* ordered AgAl0.75Ga0.25Te2 (space group No. 8), -4.5% axial strain along [001] at fixed cross-section: DFT-PBEsol DOS near EF (about ±0.4 eV) 0.101 states/eV per atom, energy relative to the unstrained structure 14.43 meV atom⁻¹, σ_uniaxial (tensile > 0) -3.416 GPa
* ordered GaSe0.5S0.5 (space group No. 160), R3m atomic arrangement with 33% mixed pairs: r²SCAN+D3(BJ) volume per atom 23 Å³/atom
* LiLu2NbO6 (space group No. 14), ε_biax = +1.6% in the (010) plane: DFT-HSE06 theoretical minimum direct band gap 5.309 eV, energy relative to the unstrained structure 2.973 meV atom⁻¹, mean in-plane stress σ∥ (positive = tensile) 2.517 GPa
* CdFr4P2 (space group No. 166): DFT-PBEsol theoretical minimum direct band gap 0.646 eV
* InMo3O9 (space group No. 183), +3.6% uniaxial strain parallel to [0001]: DFT-PBEsol DOS near EF (about ±0.4 eV) 0.306 states/eV per atom, spin polarisation of the electronic states near the Fermi level 16.02 %, maximum site-projected spin moment 0.222 Bohr magnetons, energy relative to the unstrained structure 3.290 meV atom⁻¹, σ_uniaxial (tensile > 0) 2.161 GPa
* C4H8N2O2Se (space group No. 2), ε_biax = +1% in the (010) plane: PBEsol+D3(BJ) (remark: doubtful) electron band mass 3.93 m0
* Cd2PbSe4Zn (space group No. 1): DFT-r2SCAN E_form -0.7 eV/atom
* BeSeTe2Zn2 (space group No. 156): DFT-PBEsol lowest optical phonon frequency at Γ (imaginary shown as negative) 39.03 1/cm
* Ag4Cl2IBr (space group Ama2): PET-MAD-S 1.6 (machine-learned potential) shear modulus (VRH average) 3.70 GPa, E_VRH 10.54 GPa, maximum zone-centre phonon frequency ω_max of the modelled cell 211.8 1/cm, Poisson's ratio (Hill) 0.426, polycrystalline longitudinal sound velocity 2.375 km s⁻¹, polycrystalline transverse sound velocity 0.851 km s⁻¹
* SrRh2SiGe (space group Cm): DFT-r2SCAN volume per atom 19 Å³/atom
* Ru5Ta2 (space group No. 166): DFT-PBEsol E_form 0.1 eV/atom
* AgAuPd4Sn2 (space group No. 129): DFT (LDA) DOS near EF (about ±0.4 eV) 0.426 states/eV per atom
* Li2LuMnSe4 (space group No. 10): DFT-HSE06 magnetization M 0.5 μB per atom
* AlBa2Ir (space group No. 160): DFT-HSE06 E_form -0.4 eV/atom
* F6SrV (space group No. 166), at the lattice parameters of BaVF6: DFT-HSE06 theoretical bandgap energy 3.3 eV
* ordered Zr0.5Ti0.5S2 (space group No. 12): rev-vdW-DF2 volume per atom 21 Å³/atom
* Cd2FeHgTe4 (space group No. 25), +2.25% uniaxial strain parallel to [010]: BEEF-vdW magnetization M 0.0 μB per atom
* AuBi2Cs3K2 (space group No. 166), [0001], [11-20] shear strain component = +3.6%: DFT-r2SCAN hole effective mass (harmonic mean over directions) 0.890 m0, energy relative to the unstrained structure 0.873 meV atom⁻¹, shear stress 0.178 GPa
* Cs2NiRhS4 (space group P2/c), -2% uniaxial strain along [010]: HSE12 maximum site-projected spin moment 1.401 Bohr magnetons
* FLaO3Sr2 (space group No. 129): SevenNet-0+D3(BJ) (machine-learned potential) E_form -3.1 eV/atom
* O3SnTa (space group No. 5): PET-OMat-S (machine-learned potential) volume per atom 17 Å³/atom [measured: O3SnTa (Pm-3m): volume = 11.68 Å³/atom (diffraction)]
* CoCu6 (space group No. 166): PBEsol+DMFT long-time d-shell moment in the paramagnet (maximum over sites) 0.905 Bohr magnetons, largest equal-time local magnetic moment of any d shell 1.613 Bohr magnetons, quasiparticle mass enhancement 2.248
* HP1-SiS2 (space group P21/c), +3.6% shear strain between [010] and [100]: N12-SX electron band mass 0.64 m0
* NbPt (space group No. 221): MACE-MPA-0 (machine-learned potential) E_form -0.3 eV/atom